Simulation summary

Q: What does LDA give for MgPb4SnSe4S2 [P2/m]?
A: The theoretical E_gap is 0.00 eV.

Measurements on bulk Si3N4 (Fd-3m) find a band gap of 5.05 eV.
Q: What does LDA give for beta-Si3N4(0001) surface (7.3 Å thick)?
A: The theoretical smallest valence-to-conduction band gap at the same k-point is 1.937 eV.

Experimentally, GaAl2N3 (alloy, P63mc) has a band gap of 4.87 eV (film, optical transmittance and reflectance).
Task: estimate the PBE result for Pb substituting for Al (site 1 of 3) in GaAl2N3 [Pmmm] (1 in 16).
Answer: theoretical largest eigenvalue gap in the neighborhood of the Fermi level 1.274 eV and theoretical highest occupied to lowest unoccupied eigenvalue gap 0.000 eV

Q: What does rev-vdW-DF2 give for a sheet of WSeTe [P-3m1] (2 layers)?
A: The EA is 4.30 eV.

Q: What does PBE give for a (10-10) film of Sc2Al (about 13 Å thick, with Mg for the outermost Sc)?
A: The electron work function is 4.26 eV.

Measurements on ZrLi2O3 (C2/c) find a smallest direct gap of 5.5 eV (powder, UV-vis diffuse reflectance).
Q: What does HSE06@PBE give for m-ZrLi2O3?
A: The theoretical smallest valence-to-conduction band gap at the same k-point is 5.855 eV.

Task: estimate the PBE0@PBE result for cristobalite-type AlPO4(100) surface [I-4, no. 82] (10.2 Å thick).
Answer: ionization energy 10.15 eV

Task: estimate the PBEsol result for L12 Pt3Mn(111) surface (4.5 Å thick).
Answer: surface energy 2.00 J/m2

As measured, SnSe (Pnma) has a work function of 3.9 eV.
Q: What does HSE06 give for rock salt SnSe(110) surface (10.5 Å thick)?
A: The electron work function is 4.26 eV.

Task: estimate the PET-MAD-S 1.6 (machine-learned potential) result for CdCaF4 [R-3m, no. 166].
Answer: atomic volume 13.2 Å³ per atom

Q: What does PBEsol give for W incorporated on the Mo sublattice (site 1 of 3) in MoTiN2 [P-6, no. 174] (on 1 of 9 sublattice sites)?
A: The substitution energy is 0.11 eV.

Q: What does PBEsol give for S incorporated on the Bi sublattice in zinc blende BiGa (on 1 of 16 sublattice sites)?
A: The substitution energy is -0.43 eV.

Task: estimate the PET-OMAD-S (machine-learned potential) result for YSc5N6 [C2/m].
Answer: lowest zone-centre optic mode frequency (negative when imaginary) 164.6 1/cm

Q: What does PBE give for a (10-10)-oriented film of ZnO (roughly 11 Å in thickness, outermost Zn sites occupied by Cu)?
A: The mean nearest-neighbour (NN) spacing is 1.939 Å, the thickness between the outermost atoms is 9.415 Å and the distance from a substituent to the closest unsubstituted atom of the slab is 1.859 Å.

When Cu3VS4 (P-43m) is measured, the optical gap is 1.3 eV (at an unstated temperature, by infrared absorption).
Task: estimate the GW (G0W0 from PBE) result for sulvanite Cu3VS4 [P-43m].
Answer: theoretical E_gap 2.10 eV

Q: What does MACE-MPA-0 (machine-learned potential) give for Y substituting for V in VTiSi2 [Cmmm] (1 in 8)?
A: The substitution energy is -1.72 eV.

Task: estimate the LDA result for S incorporated on the Se sublattice (site 2 of 2) in AlSe [P-6m2, no. 187] (on 1 of 16 sublattice sites) (remark: doubtful: it includes the strain energy of another functional's geometry).
Answer: substitution energy -0.51 eV

In the lab, PbS0.5Se0.5 (alloy, Fm-3m) shows a band gap of 0.33 eV (300 K).
Q: What does PBEsol give for Pb2SeS [P4/mmm] (remark: doubtful: the gap is so narrow that the bands may be crossed or inverted)?
A: The theoretical E_gap is 0.08 eV.

Q: What does PBE give for HfGeSi2O8 [Pmmm, no. 47]?
A: The transverse sound velocity vt of the polycrystalline aggregate is 4.596 km/s and the ΘD (elastic) is 711.2 K.

Q: What does optB88-vdW give for a sheet of SnSO4?
A: The EA is 3.87 eV.

Q: What does PBEsol give for AlIr2Si2 [P-3m1, no. 164]?
A: The theoretical E_gap is 0.00 eV.

Q: What does SCAN give for chalcopyrite SnZnSb2(110) surface (4.4 Å thick) (remark: doubtful: it includes the strain energy of another functional's geometry)?
A: The surface energy is 0.48 J/m2.

Task: estimate the rSCAN result for SnHfIn2Cu2O8 [Imm2, no. 44] (remark: doubtful: it includes the strain energy of another functional's geometry).
Answer: ΔEf -1.77 eV per atom

Q: What does r2SCAN give for As substituting for S (next to 3 W) in TaWS2Se2 [P3m1] (under -2.4% of biaxial strain in the (0001) plane, 25% As) (remark: doubtful)?
A: The near-Fermi-level density of states (DOS, window half-width ≈ 0.4 eV) is 0.530 states/eV per atom.

Q: What does r2SCAN give for a neutral Al vacancy in Al4NiCoRh2 [P4/mmm, no. 123] (32-atom host supercell)?
A: The near-Fermi-level density of states (DOS, window half-width ≈ 0.4 eV) is 0.348 states/eV per atom, the electron spin polarization in an energy window around EF is 17.26 % and the largest atomic spin magnetic moment is 0.642 μB.

Q: What does WC give for Si3GeO8 [P3, no. 143] (remark: doubtful: it includes the strain energy of another functional's geometry)?
A: The mixing enthalpy with respect to P6322 SiO2 and P6322 GeO2 is 6.396 meV atom⁻¹.

Measurements on AlF3 (R-3c) find a band gap of 11.0 eV (approximate value).
Q: What does r2SCAN give for cubic AlF3?
A: The theoretical E_gap is 8.59 eV.

Q: What does LDA give for Ti2HfN3 [Immm, no. 71] (remark: doubtful: it includes the strain energy of another functional's geometry)?
A: The ΔEf is -2.14 eV per atom.

Measurements on PdCu (Pm-3m) find a volume of 13.34 Å³/atom (diffraction).
Task: estimate the PET-OMat-S (machine-learned potential) result for B2 PdCu.
Answer: atomic volume 13.6 Å³ per atom

Task: estimate the LDA result for a neutral Ti vacancy in AlCuTi [P3m1, no. 156] (27-atom cell, chemical potentials of the pure elements) (remark: doubtful: it includes the strain energy of another functional's geometry).
Answer: energy of formation 2.24 eV

Q: What does MACE-MPA-0+D3(BJ) (machine-learned potential) give for a neutral In vacancy (site 2 of 2) in bixbyite In2O3 [Ia-3] (40-atom cell, O-rich)?
A: The energy of formation is 3.63 eV.

Task: estimate the r2SCAN+D3(BJ) result for MgCd2ZnTeSe3 [P1].
Answer: maximum zone-centre phonon frequency ω_max of the modelled cell 292.8 1/cm and mixing enthalpy with respect to I-4 MgCd2ZnTe4 and I-4 MgCd2ZnSe4 9.598 meV atom⁻¹